Computed values

| formula | symmetry | functional | volume by a learned potential, on a structure that it relaxed and DFT didn't [Å³ per atom] | formation energy by a learned potential, on a structure that it relaxed and DFT didn't [eV per atom] | energy above rivals by a learned potential, on a structure that it relaxed and DFT didn't [meV per atom] | experimental value |
|---|---|---|---|---|---|---|
| LiIr2SnGe2 | P63/mmc | a learned potential, on a structure that the potential relaxed and DFT didn't | 15.53 | -0.375 | 14 | - |
| Sr<sub>8</sub>Au<sub>3</sub>Si<sub>12</sub> | Cmm2 | a learned potential, on a structure that the potential relaxed and DFT didn't | 23.78 | -0.561 | 20 | - |
| Ag2PdPtS4 | Pbam | a learned potential, on a structure that the potential relaxed and DFT didn't | 18.67 | -0.254 | 32 | - |
| Sr<sub>2</sub>NbWO<sub>5</sub>N | Pmmm | a learned potential, on a structure that the potential relaxed and DFT didn't | 12.68 | -2.603 | 71 | - |
| La<sub>2</sub>PtB<sub>5</sub> | P4/mbm | a learned potential, on a structure that the potential relaxed and DFT didn't | 13.78 | -0.475 | 251 | - |
| HoBeB4 | Cmmm | a learned potential, on a structure that the potential relaxed and DFT didn't | 9.26 | -0.482 | 31 | - |
| Sc<sub>3</sub>Ga<sub>4</sub>O<sub>10</sub> | R-3m | a learned potential, on a structure that the potential relaxed and DFT didn't | 11.45 | -2.877 | 103 | - |
| GaSi<sub>2</sub> | Pmma | a learned potential, on a structure that the potential relaxed and DFT didn't | 19.35 | 0.136 | 136 | - |
| TiNb<sub>4</sub>W<sub>2</sub>Zn | P4mm | a learned potential, on a structure that the potential relaxed and DFT didn't | 16.68 | -0.029 | 46 | - |
| Co<sub>2</sub>Ge<sub>3</sub>Te<sub>3</sub> | R3 | a learned potential, on a structure that the potential relaxed and DFT didn't | 22.62 | 0.132 | 375 | - |
| Sc6Zr2C6NH | Fm-3m | a learned potential, on a structure that the potential relaxed and DFT didn't | 12.49 | -0.909 | 28 | - |
| GeTe<sub>3</sub> | Im-3m | a learned potential, on a structure that the potential relaxed and DFT didn't | 28.80 | 0.063 | 102 | - |
| ReAlSi | P4/mmm | a learned potential, on a structure that the potential relaxed and DFT didn't | 13.43 | -0.407 | 66 | - |
| Tl<sub>2</sub>ReTcS<sub>4</sub> | R-3 | a learned potential, on a structure that the potential relaxed and DFT didn't | 22.44 | -0.520 | 9 | - |
| Pd<sub>7</sub>Ga<sub>2</sub>O<sub>10</sub> | C2/m | a learned potential, on a structure that the potential relaxed and DFT didn't | 12.09 | -0.990 | 44 | - |
| CaYO2 | R-3m | a learned potential, on a structure that the potential relaxed and DFT didn't | 17.96 | -3.087 | 232 | - |
| Li2Pd2BH2 | Cmmm | a learned potential, on a structure that the potential relaxed and DFT didn't | 9.68 | -0.180 | 235 | - |
| GaBAs<sub>2</sub> | I-42d | a learned potential, on a structure that the potential relaxed and DFT didn't | 17.53 | -0.199 | 106 | - |
| diberyllium boride | P4<sub>2</sub>/mnm | a learned potential, on a structure that the potential relaxed and DFT didn't | 8.81 | 0.300 | 349 | Be2B (Fm-3m): volume 8.49 Å³/atom (diffraction), formation enthalpy -16.7 kcal/mol (298 K) |
| Ti<sub>2</sub>NbGaH | P4<sub>2</sub>/mmc | a learned potential, on a structure that the potential relaxed and DFT didn't | 13.73 | -0.343 | 63 | - |
| Ta<sub>3</sub>VRe<sub>2</sub>C | Fd-3m | a learned potential, on a structure that the potential relaxed and DFT didn't | 14.56 | -0.446 | 103 | - |
| AlAsO4 | Cmmm | a learned potential, on a structure that the potential relaxed and DFT didn't | 8.78 | -2.338 | -93 | AlAsO4 (P3121): volume 13.68 Å³/atom (diffraction), formation enthalpy -1431.1 kJ/mol (298.15 K) |
| Ca<sub>2</sub>Zr<sub>6</sub>CN<sub>7</sub> | Fm-3m | a learned potential, on a structure that the potential relaxed and DFT didn't | 12.37 | -1.642 | 59 | - |
| Ir2Sn3 | P-3m1 | a learned potential, on a structure that the potential relaxed and DFT didn't | 19.44 | -0.170 | 147 | - |